DFT results

According to LDA, TiCoAl2 [I4/mmm] (remark: doubtful: it includes the strain energy of another functional's geometry) has a formation enthalpy of -0.31 eV atom⁻¹.
According to LDA, Sn2C3Si3 [R3m] has a near-Fermi-level density of states (DOS, window half-width ≈ 0.2 eV) of 0.236 states/eV per atom.
At the LDA level, trigonal MoSnTe4 [P3m1] shows a near-Fermi-level density of states (DOS, window half-width ≈ 0.2 eV) of 0.632 states/eV per atom.
At the PET-OMat-S (machine-learned potential) level, hexagonal SnIn [P63/mmc] (remark: doubtful: it relaxed to a cell whose proportions differ from the given one's by over 8%) shows a V/N of 29.7 A^3/atom.
According to PBEsol, wurtzite GaP [P63mc] (-0.75% (0001) biaxial strain) has a conduction-band effective mass of 0.32 m0. Measurements on GaP (F-43m) find an electron mass of 0.25 m_e (n-type, cyclotron mass, B along [100], pulsed-field cyclotron resonance).
According to LDA, tetragonal V4TiSi3 [I4/mcm] (-1.2% (001) biaxial strain) has a ΔE vs. the undeformed cell of 5.473 meV/atom and a mean in-plane normal stress in the tension-positive convention of -5.594 GPa.
At the PBEsol level, tetragonal BiCu2Au2Sb [I4mm] shows a formation enthalpy of -0.01 eV atom⁻¹.
According to LDA, rhombohedral SiC [R-3m] has a calculated E_g^dir of 1.768 eV. Measurements on SiC (3C, F-43m) find a smallest direct gap of 6.0 eV (298 K).
At the PBE level, PbAl2HfO6 [P4/mmm] shows a formation enthalpy of -2.49 eV atom⁻¹.
At the PBE level, antiperovskite PdMn3N (remark: not the ground state) shows a V/N of 12.7 A^3/atom. As measured, PdMn3N (Pm-3m) has a volume of 12.60 Å³/atom (diffraction).
According to PBEsol, hexagonal ZrN [P63/mmc] (+1% strain along [0001], no Poisson relaxation) has a softest optical mode frequency at q = 0 (negative if unstable) of 174.9 1/cm.
According to rSCAN, orthorhombic HfZrPb2O6 [Pmm2] (+2% (001) biaxial strain) has a conduction-band effective mass of 0.33 m0.